Calculated properties

We ran DFT-HSE06 on RbMoOCl5 (#44) and found that its calculated E_g is 1.35 eV.
When Hg2Zn2(SO4)3 (#167) is calculated with r2SCAN+rVV10, the E_f is -1.34 eV atom⁻¹.
When GeTe (P63mc) is calculated with DFT-r2SCAN, the E_f is 0.04 eV atom⁻¹. In experiments on GeTe (R3m), the formation enthalpy is -33.4 kJ/mol (298 K).
We ran optB86b-vdW on NbOBr2 (C2) and found that its E_f is -1.64 eV atom⁻¹.
When chalcopyrite AgAlTe2 is calculated with DD-r2SCANH with spin-orbit coupling, the calculated E_g is 2.19 eV. Experiment gives it a band gap of 2.3 eV.
When PbFCl-type PbIF is calculated with HSE06+D3, of the electrons alone, at long wavelengths, the index of refraction is 2.359 and the Δn is 0.356.
We ran optB86b-vdW on Na2Ca2N (P-3m1) and found that its mean atomic volume is 28.1 Å^3/atom.
When Y2Ir3Al9 (#63) is calculated with DFT-r2SCAN, the net magnetic moment μ is 0.00 μ_B/atom.
We ran DFT-r2SCAN on Ca2CuZn (#38) and found that its theoretical density is 3.48 g/cm^3, its formation energy with respect to competing phases is 4 meV per atom, its cohesive energy (E_coh) is 2.56 eV atom⁻¹ and its DOS at the Fermi level is 0.62 per eV per atom.
We ran r2SCAN+D4 on W2Se3S (#187) and found that its E_f is -0.68 eV atom⁻¹.
When 2H-PbI2 (temperature: 300, bands: hse06, carriers: electrons, doping: 19) is calculated with AMSET (r2SCAN's bands fitted to HSE06's, with spin-orbit coupling), the thermoelectric power from AMSET for 10¹⁹ electrons/cm³ at 300 K is -195 μV/K, the (S²σ)_max (n-type, T = 300 K, AMSET) is 4.5 μW/(cm K²) and the peak n-type ZT at 300 K with an assumed lattice thermal conductivity is 0.12.
We ran r2SCAN+D4 on AuAlSe2 (Ibam) and found that its net magnetic moment μ is 0.00 μ_B/atom.